DFT results

Ga2O3 [R-3], +2.4% uniaxial strain along [0001] by PBEsol => mean transverse strain ε_trans -0.372 %
WMo₃Te₈ (tungsten molybdenum telluride) [Imm2, No. 44], uniaxial strain ∥ [001]: +1%, transverse dimensions constant by rev-vdW-DF2 => average nearest-neighbor distance 2.734 angstrom, minimum first-shell distance around Mo 2.733 angstrom, maximum first-shell bond length around molybdenum 2.741 angstrom
NaLiCrF5 [P-1] by r2SCAN => net magnetization 0.38 Bohr magnetons per atom
Sn₂HfGeO₈ [Cmm2, No. 35], uniaxially strained by +3% along [100] by LDA => harmonic average of the effective mass of holes over crystal directions 1.568 m0, strain-induced change in total energy 10.22 meV per atom, uniaxial stress (tension positive) 9.868 GPa
Ni-Fe compound NiFe₂ [Fm3̄m, No. 225] by PBE => electronic DOS in a window of about ±0.2 eV centered on the Fermi energy 1.060 states/eV per atom, average band velocity magnitude at EF 2.788 10⁵ m/s, spin polarization ratio near the Fermi energy -74.88 %, maximum site-projected spin moment 2.806 μ_B
MgGeN₂ [R3m, No. 160] by PET-MAD-S 1.6 (machine-learned potential) => frequency of the lowest Γ-point optical mode (negative values denote imaginary frequencies) 172.0 1/cm
Au-In-Sn compound AuInSn₂ [P3̄m1, No. 164] by PET-MAD-S 1.6 (machine-learned potential) => elastic stiffness coefficient c44 13.37 GPa, Hill-averaged Poisson ratio 0.358, polycrystalline longitudinal sound velocity 2.708 km s⁻¹, isotropic aggregate VS 1.274 km s⁻¹, ΘD (elastic) 143.5 K
WMoS₂Se₂ [P6̄m2, No. 187] by optB86b-vdW => conduction-band effective mass 0.63 m0
Rb-Ni-Sn compound Rb₃NiSn₄ [Pmmn, No. 59] by PBE => V/N 39.2 Å³/atom
Ag-In compound AgIn₂ [I4/mmm, No. 139], initial space group I4/mmm by PBE => electronic DOS in a window of about ±0.2 eV centered on the Fermi energy 0.435 states/eV per atom, average band velocity magnitude at EF 11.46 10⁵ m/s
w-BN [P63mc], +1% biaxial strain in the (0001) plane by r2SCAN (remark: without LO-TO splitting) => top zone-centre optical mode 1132 1/cm; vs measured: unstrained BN (hexagonal, AA' stacking, P63/mmc): highest zone-centre phonon 1367 cm⁻¹ (infrared spectroscopy)
hcp Co [P63/mmc] by PBE => V/N 10.8 Å³/atom; vs measured: volume 11.08 Å³/atom (diffraction)